Computed values

crystal  symmetry  system  functional  remark  average volume per atom [A^3/atom]  expt.
HfO  P-62m, hexagonal  -  HSE06  -  12  -
BI3  P63/m, hexagonal  at 2 GPa  PET-OMat-S+D3(BJ) (machine-learned potential)  -  32  BI3 (P63/m) at ambient pressure: volume = 38.96 Å³/atom (diffraction)
Zr2CrMnCo2  Cmcm, orthorhombic  -  HISS  doubtful: it relaxed to a cell whose proportions differ from the given one's by over 8%  18  -
Li7Au2  P-31m, trigonal  -  MACE-MPA-0 (machine-learned potential)  -  17  -